Calculated properties

compound, symmetry, system, method, cell volume per atom [Å³/atom], expt.
FeGaN₈, "P1̄, #2", -, SevenNet-l3i5 (machine-learned potential), 7.6, -
ordered CuGa₀.₅Al₀.₅O₂, "I4̄, #82", -, HSE12, 11.4, -
PdLi₂O₃, "C2/m, #12", -, GGA-PBEsol, 9.0, -
CsK2BiF6, R3, -, PET-MAD-S 1.6 (machine-learned potential), 21.8, -
Co₄NbSc, "F4̄3m, #216", +2% biaxial strain in the (110) plane, r2SCAN meta-GGA, 12.9, -
Cu₂LaMg, "Fm3̄m, #225", +3.6% biaxial strain in the (111) plane, HSE12s, 22.0, -
rocksalt zirconium monocarbide, "Fm3̄m, #225", -, DFT-LDA, 12.6, "volume 12.98 Å³/atom (298 K, diffraction)"
Pd4Mg3In5, P-43m, -, r2SCAN+rVV10, 21.0, -
ScHf₂N, "P6₃/mmc, #194", +2.4% uniaxial strain along [11-20], PET-OMAD-S (machine-learned potential), 17.4, -
La₄MgCa₅, "P2/m, #10", -, HSE06 hybrid DFT, 39.6, -
B3 beryllium selenide, -, -, rSCAN, 17.1, -
ordered Zn₀.₅Hg₀.₅Se, "Cm, #8", -, optB86b-vdW, 26.2, -
MoW₅N₆, "P6̄m2, #187", -, BEEF-vdW, 10.4, -
SnPtZn, "F4̄3m, #216", -, MS-PBEl, 19.4, -
CaPbF₄, "P4/mmm, #123", -, SCAN+rVV10, 15.1, -
ordered Sc₀.₂₅Ga₀.₂₅Al₀.₅N, "P2/m, #10", -, HSE06 hybrid DFT, 9.3, -
Ag₃Pt, "Pm3̄m, #221", -, r2SCAN meta-GGA, 16.6, -
Na₂RbH₃, "Immm, #71", +1.5% uniaxial strain along [001], mBEEF, 19.2, -
NbV2, I41/amd, -, HSE06 hybrid DFT, 14.8, -
B1 zinc(II) oxide, -, -0.75% uniaxial strain along [001], PET-MAD-S 1.6 (machine-learned potential), 9.7, "unstrained ZnO (P63mc): volume 11.90 Å³/atom (293 K, diffraction)"
MgCd2S3, P-3m1, -, r2SCAN meta-GGA, 19.4, -
aluminium niobate, "F4̄3m, #216", at 2 GPa, PET-OMAD-S+D3(BJ) (machine-learned potential), 23.1, -
manganese disilicide, "P6₄22, #181", -, GGA-PBEsol, 11.5, -
SnAuAg₄, "C2, #5", -3.6% uniaxial strain along [001], DFT-LDA, 16.9, -